Computed values

1. wurtzite CdSe [P63mc]: r²SCAN elastic constant C33 81.3 GPa, elastic constant C44 12.9 GPa, elastic constant C66 14.3 GPa; vs experiment: C33 84.3 GPa (hexagonal, single crystal, 298 K), C44 13.4 GPa (hexagonal, single crystal, 298 K), C66 14.5 GPa (wurtzite)
2. perovskite ScSmO3: revPBE elastic constant C33 267 GPa, elastic constant C44 78.0 GPa, elastic constant C66 95.0 GPa
3. cubic TiSrO3 [Pm-3m]: r2SCANh elastic constant C33 364 GPa, elastic constant C44 127 GPa, elastic constant C66 127 GPa; vs experiment: C44 121.5 GPa (cubic, single crystal, 298 K, adiabatic)
4. ceria (CeO2) [Fm-3m]: optB88-vdW elastic constant C33 333 GPa, elastic constant C44 53.6 GPa, elastic constant C66 53.6 GPa; vs experiment: C44 60 GPa (Brillouin scattering)
5. cubic NbN: r²SCAN elastic constant C33 703 GPa, elastic constant C44 73.7 GPa, elastic constant C66 73.7 GPa; vs experiment: C44 117 GPa (295 K, neutron scattering)
6. rock-salt CsH: HSE06+D3 elastic constant C33 30.4 GPa, elastic constant C44 5.2 GPa, elastic constant C66 5.2 GPa
7. half-Heusler SnNiTi [F-43m]: BEEF-vdW elastic constant C33 209 GPa, elastic constant C44 63.2 GPa, elastic constant C66 63.2 GPa
8. TbB4 [P4/mbm]: PBE+D3 elastic constant C33 453 GPa, elastic constant C44 121 GPa, elastic constant C66 137 GPa
9. zircon-type VCeO4: HSEsol elastic constant C33 326 GPa, elastic constant C44 40.3 GPa, elastic constant C66 8.4 GPa
10. chalcopyrite GaAgS2 [I-42d]: r2SCAN+D4 elastic constant C33 80.7 GPa, elastic constant C44 21.7 GPa, elastic constant C66 33.0 GPa; vs experiment: C33 75.8 GPa (chalcopyrite, Brillouin scattering), C44 24.9 GPa (average of published measurements), C66 30.8 GPa (chalcopyrite, Brillouin scattering)
11. olivine Co2SiO4: r2SCAN+rVV10 elastic constant C33 312 GPa, elastic constant C44 67.8 GPa, elastic constant C66 52.4 GPa
12. C15 Cr2Nb [Fd-3m]: vdW-DF3-opt2 elastic constant C33 309 GPa, elastic constant C44 64.8 GPa, elastic constant C66 64.8 GPa
13. zinc-blende GaSb [F-43m]: vdW-DF-cx elastic constant C33 77.7 GPa, elastic constant C44 38.3 GPa, elastic constant C66 38.3 GPa; vs experiment: C44 43.3 GPa (cubic, 298 K)
14. MnCuO2 [C2/m]: B3LYP elastic constant C33 355 GPa, elastic constant C44 31.4 GPa, elastic constant C66 45.3 GPa
15. GdB6 [Pm-3m]: PBE elastic constant C33 462 GPa, elastic constant C44 51.6 GPa, elastic constant C66 51.6 GPa; vs experiment: C44 42 GPa (single crystal, 200 K, ultrasonic)
16. Zn2Ca [Imma]: r²SCAN elastic constant C33 73.6 GPa, elastic constant C44 24.2 GPa, elastic constant C66 18.0 GPa